Relaxed structures from a DFT study of interstitial W in MoO3 (Pnma)

They can include metastable forms and reference structures, such as a clean host or a free molecule. Learned potentials proposed many of the starting structures, and made any amorphous part.

A periodic cell (Mo64O192W, charge +2, atomic moments summing to 1.8 μB), relaxed in r2SCAN+rVV10:
257
Lattice="0 0 -15.6142 13.7642 0 -7.8071 0 -14.7136 -7.8071" pbc="T T T"
Mo 12.302 -11.955 -27.635
O 8.268 -13.753 -27.518
O 10.642 -11.975 -27.487
O 12.844 -13.795 -27.329
O 12.825 -10.12 -27.321
O 7.559 -12.216 -25.598
O 9.885 -10.244 -25.516
O 12.533 -8.282 -25.453
O 10.127 -13.769 -25.394
O 12.5 -11.959 -25.446
O 5.642 -13.772 -25.286
Mo 8.496 -13.861 -25.051
Mo 12.315 -11.957 -23.717
Mo 12.294 -8.283 -23.731
Mo 12.299 -4.605 -23.731
O 8.004 -10.284 -23.556
O 10.633 -8.312 -23.592
O 10.642 -4.594 -23.558
O 10.659 -11.964 -23.506
O 8.1 -6.438 -23.51
O 12.851 -13.796 -23.412
O 12.845 -10.119 -23.424
O 12.818 -6.443 -23.422
O 12.848 -2.763 -23.426
O 3.089 -13.797 -23.323
O 8.187 -13.721 -23.333
O 5.522 -11.905 -23.313
Mo 1.427 -13.794 -23.126
Mo 8.273 -10.148 -21.802
Mo 8.333 -6.45 -21.781
O 9.927 -10.137 -21.666
Mo 8.39 -2.772 -21.742
O 12.525 -8.285 -21.559
O 9.988 -6.47 -21.626
O 10.044 -2.77 -21.593
O 12.548 -11.952 -21.542
O 7.776 -8.303 -21.545
O 5.976 -6.457 -21.471
O 12.518 -4.598 -21.549
O 12.517 -0.923 -21.548
O 1.221 -13.795 -21.403
O 5.87 -13.789 -21.389
O 10.018 -13.791 -21.402
O 7.749 -11.966 -21.441
O 1.183 -10.114 -21.386
O 5.933 -10.112 -21.45
O 7.824 -4.602 -21.448
Mo 8.368 -13.795 -21.307
O 3.681 -11.965 -21.318
Mo 5.334 -11.96 -21.263
O 3.765 -8.271 -21.312
Mo 5.438 -4.653 -21.163
Mo 5.419 -8.297 -21.142
Mo 12.335 -11.949 -19.817
Mo 12.308 -8.28 -19.832
Mo 12.294 -4.604 -19.825
Mo 12.299 -0.921 -19.823
O 10.651 -8.303 -19.673
O 10.635 -4.614 -19.66
O 10.677 -11.923 -19.637
O 8.089 -10.096 -19.62
O 8.106 -6.477 -19.611
O 8.118 -2.711 -19.576
O 10.64 -0.896 -19.648
O 8.074 -13.812 -19.507
O 12.86 -13.794 -19.519
O 0.888 -11.956 -19.517
O 12.872 -10.111 -19.517
O 0.879 -8.279 -19.52
O 12.83 -6.441 -19.525
O 12.82 -2.759 -19.513
O 3.072 -13.806 -19.397
O 5.601 -11.918 -19.446
O 3.074 -10.11 -19.386
O 5.641 -8.286 -19.414
O 3.086 -6.459 -19.365
O 5.668 -4.635 -19.437
Mo 1.412 -13.796 -19.215
Mo 1.415 -10.112 -19.213
Mo 1.428 -6.444 -19.208
Mo 8.324 -10.118 -17.886
Mo 8.335 -6.462 -17.881
Mo 8.356 -2.785 -17.842
O 10.055 -13.785 -17.675
O 9.978 -10.115 -17.727
O 12.528 -8.275 -17.652
O 9.989 -6.457 -17.721
O 10.008 -2.787 -17.697
O 5.911 -13.796 -17.573
Mo 8.405 -13.789 -17.638
Mo 5.378 -11.968 -17.578
O 12.557 -11.953 -17.645
O 7.794 -11.941 -17.595
O 7.783 -8.274 -17.563
O 5.965 -6.451 -17.554
O 7.8 -4.602 -17.589
O 12.515 -4.602 -17.645
O 5.923 -2.77 -17.626
O 12.504 -0.916 -17.633
O 1.204 -13.798 -17.491
O 3.727 -11.971 -17.489
O 1.198 -10.117 -17.488
O 5.957 -10.11 -17.494
O 1.198 -6.44 -17.484
O 1.237 -2.769 -17.494
O 7.831 -0.889 -17.529
O 3.767 -8.288 -17.407
O 3.759 -4.64 -17.433
O 3.632 -1.107 -17.43
Mo 5.413 -4.664 -17.266
Mo 5.279 -1.063 -17.297
Mo 5.421 -8.301 -17.235
Mo 12.328 -11.945 -15.923
Mo 12.303 -8.269 -15.928
Mo 12.296 -4.599 -15.919
Mo 12.304 -0.921 -15.907
O 10.666 -11.925 -15.765
O 10.646 -8.274 -15.765
O 10.638 -4.605 -15.751
O 8.131 -13.785 -15.708
O 8.133 -10.084 -15.686
O 8.108 -6.44 -15.693
O 8.078 -2.761 -15.705
O 10.642 -0.904 -15.715
O 12.85 -13.793 -15.617
O 0.906 -11.958 -15.617
O 5.641 -12.014 -15.577
O 12.853 -10.11 -15.62
O 0.891 -8.274 -15.616
O 12.834 -6.435 -15.613
O 0.882 -4.604 -15.615
O 12.83 -2.758 -15.616
O 5.572 -0.952 -15.565
O 0.905 -0.924 -15.615
O 3.092 -13.823 -15.509
O 3.088 -10.091 -15.499
O 5.641 -8.253 -15.495
O 3.085 -6.431 -15.477
O 5.644 -4.589 -15.546
O 3.081 -2.797 -15.449
Mo 1.433 -13.798 -15.316
Mo 1.428 -10.107 -15.318
Mo 1.428 -6.439 -15.306
Mo 1.42 -2.773 -15.302
Mo 8.519 -13.78 -13.96
Mo 8.367 -10.092 -13.964
Mo 8.33 -6.434 -13.966
Mo 8.312 -2.756 -13.96
O 10.17 -13.797 -13.909
Mo 5.36 -11.847 -13.838
O 10.019 -10.073 -13.79
O 9.985 -6.44 -13.796
O 9.966 -2.749 -13.808
O 7.862 -11.958 -13.744
O 12.537 -11.952 -13.745
O 3.713 -11.908 -13.685
O 12.497 -8.279 -13.738
O 7.792 -4.599 -13.663
O 12.531 -4.594 -13.746
O 5.96 -2.762 -13.658
O 7.777 -0.904 -13.703
O 12.531 -0.922 -13.735
O 1.245 -13.796 -13.587
O 1.217 -10.114 -13.594
O 5.912 -10.095 -13.648
O 7.787 -8.277 -13.634
O 1.211 -6.432 -13.581
O 5.967 -6.411 -13.636
O 1.185 -2.761 -13.581
O 3.706 -0.919 -13.554
O 3.754 -8.207 -13.502
O 3.769 -4.583 -13.508
Mo 5.357 -0.913 -13.511
O 6.054 -13.751 -13.435
Mo 5.408 -8.205 -13.352
Mo 5.423 -4.565 -13.333
Mo 12.291 -8.277 -12.012
Mo 12.306 -4.598 -12.021
Mo 12.331 -0.924 -12.007
O 10.648 -4.582 -11.861
O 8.022 -10.18 -11.786
O 10.635 -8.289 -11.816
O 8.103 -6.44 -11.777
O 8.097 -2.748 -11.793
O 10.675 -0.941 -11.815
O 0.919 -11.954 -11.713
O 5.577 -12.027 -11.697
O 0.911 -8.268 -11.717
O 12.825 -6.437 -11.714
O 0.879 -4.594 -11.708
O 12.865 -2.762 -11.709
O 5.605 -0.955 -11.669
O 0.878 -0.922 -11.711
O 3.122 -13.777 -11.557
O 3.101 -10.104 -11.611
O 5.648 -8.267 -11.619
O 3.089 -6.398 -11.554
O 5.639 -4.571 -11.6
O 3.071 -2.755 -11.585
Mo 1.452 -13.792 -11.412
W 6.513 -13.607 -11.439
Mo 1.443 -10.102 -11.413
Mo 1.43 -6.428 -11.4
Mo 1.414 -2.761 -11.404
Mo 8.236 -10.129 -10.057
Mo 8.341 -6.417 -10.055
Mo 8.336 -2.748 -10.057
O 9.995 -6.413 -9.902
O 9.99 -2.76 -9.902
O 5.905 -10.114 -9.778
O 7.816 -8.312 -9.772
O 7.796 -4.599 -9.758
O 12.519 -4.599 -9.841
Mo 5.394 -0.908 -9.808
O 7.799 -0.929 -9.765
O 12.563 -0.919 -9.837
O 1.215 -13.795 -9.692
O 1.241 -10.101 -9.686
O 1.199 -6.434 -9.676
O 5.96 -6.423 -9.746
O 1.208 -2.755 -9.677
O 5.976 -2.757 -9.69
O 3.746 -0.918 -9.688
O 3.585 -11.779 -9.581
O 3.728 -8.226 -9.626
O 3.775 -4.564 -9.584
Mo 5.383 -8.204 -9.469
Mo 5.232 -11.811 -9.411
Mo 5.431 -4.564 -9.431
Mo 12.325 -0.927 -8.117
O 10.662 -0.94 -7.969
O 8.14 -2.776 -7.851
O 0.91 -11.95 -7.811
O 0.889 -8.27 -7.803
O 5.622 -8.288 -7.752
O 0.9 -4.593 -7.808
O 0.887 -0.92 -7.809
O 3.088 -6.434 -7.669
O 5.673 -4.585 -7.692
O 3.092 -2.732 -7.659
O 5.642 -0.857 -7.741
O 3.085 -10.072 -7.63
Mo 1.422 -10.099 -7.492
Mo 1.431 -6.43 -7.499
Mo 1.431 -2.758 -7.504
Mo 5.48 -0.977 -5.998
O 7.861 -0.887 -5.916
O 1.214 -6.437 -5.774
O 1.204 -2.757 -5.781
O 5.976 -2.744 -5.764
O 3.784 -4.635 -5.709
O 3.843 -0.924 -5.741
O 0.902 -4.606 -3.907
O 0.926 -0.918 -3.906
O 3.097 -2.784 -3.805
O 5.774 -0.622 -3.742
Mo 1.44 -2.772 -3.606

A periodic cell (Mo64O192W, charge +6), relaxed in r2SCAN+rVV10:
257
Lattice="0 0 -15.6142 13.7642 0 -7.8071 0 -14.7136 -7.8071" pbc="T T T"
Mo 12.291 -11.956 -27.633
O 10.639 -11.942 -27.446
O 8.177 -13.794 -27.342
O 12.851 -13.793 -27.334
O 12.864 -10.138 -27.334
Mo 8.451 -13.793 -25.641
Mo 8.484 -9.984 -25.645
O 10.103 -13.793 -25.515
O 10.138 -10.009 -25.532
O 6.094 -13.795 -25.356
O 12.546 -11.964 -25.444
O 7.828 -11.913 -25.366
O 12.555 -8.302 -25.448
Mo 5.843 -11.86 -25.116
Mo 12.292 -11.95 -23.722
Mo 12.323 -8.286 -23.725
Mo 12.291 -4.64 -23.725
O 10.634 -11.932 -23.578
O 10.668 -8.257 -23.562
O 10.639 -4.638 -23.567
O 8.178 -13.791 -23.531
O 8.147 -10.114 -23.536
O 8.111 -6.41 -23.507
O 2.935 -13.8 -23.44
O 12.847 -13.792 -23.422
O 5.744 -11.931 -23.419
O 12.86 -10.131 -23.399
O 12.869 -6.448 -23.417
O 12.808 -2.766 -23.432
Mo 1.138 -13.793 -23.076
Mo 8.37 -13.793 -21.777
Mo 8.351 -10.093 -21.786
Mo 8.34 -6.42 -21.782
Mo 8.348 -2.755 -21.78
O 10.022 -13.791 -21.595
O 10.003 -10.084 -21.614
O 9.994 -6.424 -21.623
O 12.553 -4.586 -21.556
O 10.003 -2.771 -21.608
O 12.496 -0.893 -21.562
O 6.034 -13.794 -21.501
O 7.816 -11.955 -21.507
O 12.484 -11.963 -21.506
O 6.002 -10.133 -21.479
O 7.804 -8.277 -21.491
O 12.548 -8.266 -21.535
O 5.964 -6.438 -21.459
O 7.803 -4.59 -21.451
O 1.201 -13.794 -21.378
O 3.853 -12.004 -21.412
O 1.239 -10.149 -21.399
O 3.799 -8.315 -21.354
Mo 5.452 -8.288 -21.158
Mo 5.498 -11.961 -21.131
Mo 5.451 -4.605 -21.14
Mo 12.207 -11.872 -19.791
Mo 12.288 -8.221 -19.818
Mo 12.321 -4.58 -19.83
Mo 12.289 -0.917 -19.826
O 10.553 -11.906 -19.662
O 10.633 -8.217 -19.684
O 10.668 -4.613 -19.677
O 8.131 -13.793 -19.62
O 8.122 -10.129 -19.616
O 8.12 -6.468 -19.59
O 10.638 -0.931 -19.641
O 3.111 -13.792 -19.469
O 12.858 -13.793 -19.523
O 0.925 -11.992 -19.534
O 12.791 -10.094 -19.502
O 0.945 -8.303 -19.506
O 12.871 -6.412 -19.51
O 8.176 -2.77 -19.541
O 12.863 -2.734 -19.527
O 5.639 -11.979 -19.413
O 3.115 -10.155 -19.378
O 5.652 -8.307 -19.435
O 3.123 -6.467 -19.367
O 5.687 -4.597 -19.407
Mo 1.461 -13.793 -19.325
Mo 1.463 -10.122 -19.199
Mo 1.47 -6.466 -19.198
Mo 8.355 -13.792 -17.89
Mo 8.354 -10.134 -17.888
Mo 8.368 -6.505 -17.871
Mo 8.482 -2.887 -17.84
O 10.013 -13.792 -17.727
O 10.01 -10.099 -17.72
O 10.023 -6.481 -17.72
O 10.136 -2.86 -17.725
O 7.813 -11.962 -17.571
O 12.474 -11.974 -17.648
O 5.968 -10.152 -17.563
O 7.795 -8.31 -17.56
O 12.529 -8.254 -17.642
O 5.96 -6.492 -17.566
O 7.842 -4.639 -17.557
O 12.555 -4.571 -17.64
O 5.939 -2.776 -17.569
O 7.831 -0.959 -17.554
O 12.545 -0.908 -17.636
O 1.26 -13.791 -17.517
O 6.004 -13.792 -17.546
O 1.241 -10.177 -17.474
O 1.244 -6.449 -17.476
O 1.151 -2.711 -17.483
O 3.915 -0.724 -17.506
O 3.786 -12.017 -17.388
O 3.764 -8.329 -17.407
O 3.772 -4.665 -17.409
Mo 5.428 -4.717 -17.272
Mo 5.843 -1.009 -17.307
Mo 5.445 -11.975 -17.226
Mo 5.42 -8.341 -17.241
Mo 12.243 -11.894 -15.917
Mo 12.292 -8.233 -15.917
Mo 12.321 -4.586 -15.917
Mo 12.292 -0.922 -15.914
O 10.593 -11.929 -15.754
O 10.64 -8.236 -15.758
O 10.667 -4.617 -15.756
O 10.635 -0.939 -15.769
Mo 1.45 -13.793 -15.677
O 8.137 -13.792 -15.701
O 8.126 -10.132 -15.69
O 8.11 -6.463 -15.7
O 8.146 -2.761 -15.728
O 12.882 -13.793 -15.638
O 0.925 -11.987 -15.578
O 12.81 -10.107 -15.625
O 0.938 -8.289 -15.6
O 12.869 -6.424 -15.61
O 0.94 -4.593 -15.611
O 5.69 -4.603 -15.56
O 12.858 -2.741 -15.591
O 0.822 -0.892 -15.603
O 5.736 -0.941 -15.61
O 3.09 -13.796 -15.456
O 5.675 -11.963 -15.499
O 5.649 -8.31 -15.52
O 3.068 -2.684 -15.536
O 3.109 -10.117 -15.434
O 3.124 -6.456 -15.447
Mo 1.455 -10.1 -15.284
Mo 1.469 -6.444 -15.293
Mo 1.422 -2.781 -15.313
Mo 8.351 -13.793 -13.984
Mo 8.347 -10.118 -13.971
Mo 8.339 -6.453 -13.974
Mo 8.352 -2.781 -13.979
O 10.007 -13.793 -13.8
O 12.497 -11.979 -13.756
O 10.002 -10.103 -13.798
O 9.993 -6.449 -13.815
O 10.004 -2.791 -13.808
O 1.129 -13.795 -13.673
O 12.554 -8.287 -13.749
O 5.962 -6.435 -13.652
O 7.803 -4.596 -13.682
O 12.547 -4.606 -13.729
O 6.003 -2.739 -13.67
O 7.819 -0.918 -13.702
O 12.486 -0.908 -13.698
O 6.002 -13.793 -13.639
O 7.819 -11.96 -13.632
O 1.21 -10.15 -13.559
O 5.989 -10.123 -13.629
O 7.801 -8.283 -13.645
O 1.235 -6.431 -13.571
O 1.237 -2.722 -13.588
O 3.853 -0.87 -13.593
O 3.809 -11.97 -13.495
O 3.794 -8.293 -13.479
O 3.799 -4.553 -13.547
Mo 5.468 -11.951 -13.357
Mo 5.45 -8.268 -13.333
Mo 5.451 -4.584 -13.35
Mo 5.499 -0.911 -13.321
Mo 1.083 -13.793 -11.963
Mo 12.321 -8.293 -12.023
Mo 12.287 -4.651 -12.011
Mo 12.205 -0.999 -11.984
O 10.668 -8.259 -11.87
O 10.632 -4.655 -11.878
O 10.551 -0.966 -11.86
O 8.119 -6.407 -11.783
O 8.122 -2.741 -11.809
O 0.859 -11.968 -11.704
O 8.175 -10.101 -11.732
O 0.937 -8.268 -11.692
O 12.869 -6.46 -11.704
O 0.944 -4.568 -11.7
O 12.79 -2.777 -11.696
O 0.927 -0.88 -11.724
O 2.94 -13.79 -11.641
O 5.703 -11.97 -11.605
O 5.688 -8.276 -11.6
O 3.124 -6.4 -11.562
O 5.651 -4.565 -11.627
O 3.115 -2.721 -11.567
O 5.647 -0.893 -11.604
O 3.075 -10.147 -11.507
Mo 1.417 -10.071 -11.396
Mo 1.471 -6.405 -11.391
Mo 1.462 -2.751 -11.39
Mo 8.368 -6.367 -10.064
Mo 8.355 -2.737 -10.081
O 10.023 -6.394 -9.914
O 10.011 -2.771 -9.914
W 3.161 -13.794 -9.764
O 5.93 -10.094 -9.762
O 5.962 -6.378 -9.76
O 7.798 -4.561 -9.755
O 12.528 -4.619 -9.835
O 5.969 -2.72 -9.755
O 7.814 -0.909 -9.762
O 12.472 -0.897 -9.842
O 1.34 -13.792 -9.743
O 3.915 -12.151 -9.691
O 1.151 -10.162 -9.677
O 7.84 -8.234 -9.749
O 1.246 -6.42 -9.669
O 1.239 -2.697 -9.665
O 3.769 -8.197 -9.606
O 3.764 -4.54 -9.596
O 3.787 -0.855 -9.584
Mo 5.426 -8.15 -9.467
Mo 5.42 -4.529 -9.434
Mo 5.446 -0.896 -9.419
Mo 12.243 -0.978 -8.111
O 8.125 -2.742 -7.885
O 10.593 -0.94 -7.946
O 0.829 -11.981 -7.796
O 0.94 -8.277 -7.806
O 5.687 -8.268 -7.756
O 0.938 -4.582 -7.79
O 0.922 -0.885 -7.773
O 3.071 -10.179 -7.733
O 5.652 -4.563 -7.712
O 5.673 -0.908 -7.691
O 3.123 -6.413 -7.64
O 3.108 -2.751 -7.624
Mo 1.424 -10.088 -7.509
Mo 1.469 -6.426 -7.485
Mo 1.453 -2.77 -7.475
O 1.235 -6.441 -5.763
O 5.99 -2.751 -5.823
O 7.821 -0.914 -5.827
O 3.795 -4.582 -5.673
O 1.209 -2.719 -5.75
O 3.809 -0.906 -5.683
Mo 5.469 -0.923 -5.55
O 0.933 -4.604 -3.885
O 0.861 -0.903 -3.894
O 5.709 -0.906 -3.799
O 3.074 -2.731 -3.699
Mo 1.415 -2.802 -3.587

A periodic cell (Mo64O192W, charge +6), relaxed in r2SCAN+rVV10 with forces of up to 0.11 eV/Å left:
257
Lattice="0 0 -15.6142 13.7642 0 -7.8071 0 -14.7136 -7.8071" pbc="T T T"
Mo 12.336 -11.954 -27.638
O 10.681 -11.953 -27.496
O 8.137 -13.773 -27.359
O 12.872 -13.79 -27.351
O 12.873 -10.12 -27.352
Mo 8.411 -13.859 -25.643
Mo 8.41 -10.05 -25.642
O 10.065 -13.804 -25.526
O 12.542 -11.954 -25.477
O 10.064 -10.104 -25.525
O 12.524 -8.3 -25.465
O 7.731 -11.954 -25.366
O 5.978 -13.779 -25.34
Mo 12.304 -11.955 -23.746
Mo 12.298 -8.307 -23.735
Mo 12.277 -4.669 -23.718
O 10.647 -11.953 -23.591
O 10.642 -8.298 -23.562
O 10.622 -4.643 -23.573
O 8.15 -13.769 -23.503
O 8.149 -10.14 -23.503
O 8.126 -6.426 -23.491
O 3.084 -13.775 -23.357
O 12.853 -13.777 -23.421
W 3.521 -11.958 -23.442
O 5.385 -11.956 -23.41
O 12.854 -10.132 -23.42
O 12.84 -6.481 -23.412
O 12.806 -2.796 -23.411
Mo 1.206 -13.971 -23.143
Mo 8.365 -13.834 -21.768
Mo 8.364 -10.074 -21.768
Mo 8.358 -6.405 -21.764
Mo 8.337 -2.745 -21.766
O 10.013 -13.761 -21.593
O 10.011 -10.144 -21.594
O 10.009 -6.414 -21.601
O 12.542 -4.628 -21.551
O 9.992 -2.759 -21.604
O 12.548 -0.891 -21.578
O 6 -13.766 -21.471
O 3.834 -11.957 -21.518
O 7.69 -11.954 -21.503
O 12.513 -11.954 -21.548
O 5.997 -10.144 -21.472
O 7.826 -8.278 -21.474
O 12.531 -8.3 -21.538
O 5.943 -6.434 -21.464
O 7.796 -4.586 -21.462
O 1.196 -13.851 -21.448
O 1.199 -10.059 -21.449
O 3.787 -8.299 -21.371
Mo 5.643 -11.955 -21.169
Mo 5.438 -8.242 -21.167
Mo 12.333 -11.954 -19.826
Mo 12.324 -8.289 -19.816
Mo 12.321 -4.619 -19.823
Mo 12.322 -0.935 -19.828
O 10.667 -4.617 -19.658
O 10.668 -0.927 -19.673
O 8.12 -13.756 -19.605
O 10.682 -11.953 -19.608
O 8.121 -10.152 -19.605
O 10.67 -8.292 -19.634
O 8.098 -6.452 -19.597
O 8.105 -2.764 -19.577
O 12.868 -13.785 -19.483
O 0.893 -11.955 -19.545
O 5.588 -11.955 -19.463
O 12.87 -10.124 -19.483
O 0.905 -8.29 -19.518
O 12.857 -6.45 -19.485
O 12.855 -2.754 -19.541
O 3.061 -13.757 -19.447
O 3.062 -10.152 -19.447
O 5.641 -8.309 -19.445
O 3.1 -6.461 -19.397
O 5.673 -4.598 -19.421
Mo 1.415 -13.791 -19.167
Mo 1.417 -10.118 -19.168
Mo 1.448 -6.444 -19.197
Mo 8.345 -13.786 -17.871
Mo 8.344 -10.123 -17.871
Mo 8.332 -6.46 -17.871
Mo 8.366 -2.806 -17.859
O 9.997 -13.794 -17.688
O 9.996 -10.113 -17.687
O 9.986 -6.45 -17.713
O 10.022 -2.798 -17.728
O 12.522 -0.897 -17.657
O 5.944 -13.75 -17.587
O 7.778 -11.955 -17.567
O 12.576 -11.955 -17.565
O 5.942 -10.159 -17.586
O 7.778 -8.305 -17.569
O 12.537 -8.294 -17.573
O 5.951 -6.467 -17.554
O 12.533 -4.565 -17.63
O 3.755 -11.956 -17.485
O 1.27 -10.14 -17.451
O 1.251 -6.471 -17.474
O 7.797 -4.624 -17.549
O 5.963 -2.771 -17.543
O 7.853 -0.932 -17.547
O 1.269 -13.77 -17.45
Mo 5.407 -11.955 -17.377
O 3.768 -8.303 -17.425
O 3.774 -4.639 -17.42
O 1.223 -2.775 -17.438
O 3.799 -0.946 -17.37
Mo 5.42 -8.281 -17.245
Mo 5.427 -4.63 -17.243
Mo 5.457 -0.974 -17.243
Mo 12.261 -11.956 -15.867
Mo 12.237 -8.176 -15.87
Mo 12.278 -4.528 -15.911
Mo 12.297 -0.889 -15.928
O 10.609 -11.956 -15.784
O 10.583 -8.235 -15.768
O 10.623 -4.556 -15.765
O 10.641 -0.898 -15.755
O 8.096 -13.778 -15.676
O 8.095 -10.131 -15.675
O 8.105 -6.472 -15.682
O 8.129 -2.769 -15.684
O 12.976 -13.779 -15.601
O 0.908 -11.955 -15.586
O 5.622 -11.956 -15.563
O 12.977 -10.132 -15.6
O 0.914 -8.321 -15.606
O 12.807 -6.402 -15.604
O 0.922 -4.683 -15.614
O 12.84 -2.715 -15.603
O 1.006 -0.999 -15.601
O 5.643 -8.343 -15.521
O 5.646 -4.617 -15.519
O 5.71 -0.893 -15.522
O 3.117 -13.753 -15.425
O 3.118 -10.157 -15.428
O 3.129 -6.508 -15.443
O 3.156 -2.894 -15.437
Mo 1.457 -13.77 -15.264
Mo 1.458 -10.139 -15.264
Mo 1.474 -6.524 -15.279
Mo 1.5 -2.933 -15.314
Mo 8.355 -13.792 -13.955
Mo 8.354 -10.118 -13.955
Mo 8.337 -6.452 -13.959
Mo 8.36 -2.791 -13.957
O 10.015 -13.791 -13.821
O 12.588 -11.955 -13.782
O 10.014 -10.119 -13.821
O 12.549 -8.306 -13.771
O 9.992 -6.439 -13.796
O 10.011 -2.783 -13.795
Mo 5.427 -11.955 -13.72
O 7.797 -4.61 -13.656
O 12.542 -4.569 -13.743
O 5.947 -2.761 -13.656
O 7.83 -0.918 -13.667
O 12.53 -0.895 -13.73
O 5.954 -13.758 -13.612
O 7.79 -11.955 -13.65
O 5.953 -10.152 -13.612
O 7.796 -8.299 -13.63
O 1.242 -6.474 -13.558
O 5.962 -6.457 -13.648
O 1.22 -2.797 -13.607
O 3.79 -0.897 -13.56
O 1.226 -13.787 -13.539
O 3.785 -11.956 -13.514
O 1.229 -10.122 -13.539
O 3.783 -8.279 -13.474
O 3.773 -4.638 -13.479
Mo 5.441 -0.953 -13.359
Mo 5.436 -8.263 -13.322
Mo 5.428 -4.613 -13.334
Mo 12.323 -8.261 -12.021
Mo 12.32 -4.577 -12.015
Mo 12.323 -0.907 -12.009
O 10.669 -8.268 -11.866
O 10.666 -4.581 -11.85
O 8.104 -6.432 -11.77
O 8.1 -2.743 -11.79
O 10.668 -0.906 -11.826
O 0.927 -11.955 -11.673
O 5.677 -11.956 -11.678
O 8.136 -10.136 -11.744
O 0.918 -8.276 -11.67
O 12.856 -6.442 -11.734
O 0.919 -4.598 -11.69
O 12.855 -2.747 -11.678
O 0.903 -0.905 -11.71
O 5.678 -8.309 -11.597
O 5.672 -4.597 -11.614
O 3.099 -2.732 -11.589
O 5.645 -0.887 -11.637
O 3.104 -13.803 -11.54
O 3.106 -10.113 -11.538
O 3.103 -6.438 -11.527
Mo 1.445 -13.802 -11.394
Mo 1.447 -10.108 -11.394
Mo 1.448 -6.428 -11.369
Mo 1.447 -2.751 -11.389
Mo 8.364 -6.39 -10.052
Mo 8.332 -2.736 -10.064
Mo 5.724 -11.955 -9.962
O 10.019 -6.4 -9.92
O 9.986 -2.749 -9.905
O 12.532 -4.632 -9.823
O 7.781 -0.891 -9.762
O 12.536 -0.902 -9.766
O 3.839 -11.962 -9.677
O 5.972 -10.132 -9.726
O 7.849 -8.265 -9.74
O 5.961 -6.425 -9.736
O 7.796 -4.572 -9.742
O 1.249 -2.725 -9.666
O 5.953 -2.729 -9.746
O 1.215 -13.802 -9.648
O 1.215 -10.108 -9.648
O 3.796 -8.246 -9.565
O 1.226 -6.42 -9.632
O 3.773 -4.551 -9.614
O 3.77 -0.893 -9.619
Mo 5.454 -8.221 -9.437
Mo 5.426 -4.564 -9.435
Mo 5.422 -0.914 -9.438
Mo 12.236 -1.021 -8.063
O 10.582 -0.963 -7.962
O 8.106 -2.725 -7.874
O 1.373 -11.956 -7.773
O 1.009 -8.198 -7.794
O 0.921 -4.514 -7.806
O 0.912 -0.874 -7.799
O 3.086 -10.14 -7.747
O 5.707 -8.303 -7.717
O 5.644 -4.578 -7.712
O 5.643 -0.852 -7.713
O 3.158 -6.299 -7.628
O 3.127 -2.686 -7.636
Mo 1.207 -9.939 -7.53
Mo 1.501 -6.263 -7.507
Mo 1.472 -2.672 -7.471
O 1.221 -6.399 -5.8
O 1.24 -2.722 -5.75
O 5.964 -2.739 -5.841
O 7.798 -0.897 -5.823
O 3.772 -4.549 -5.669
O 3.784 -0.92 -5.667
Mo 5.427 -4.581 -5.526
Mo 5.438 -0.932 -5.514
O 0.92 -4.598 -3.882
O 0.914 -0.92 -3.863
O 5.678 -0.887 -3.789
O 3.102 -2.752 -3.716
Mo 1.447 -2.767 -3.561
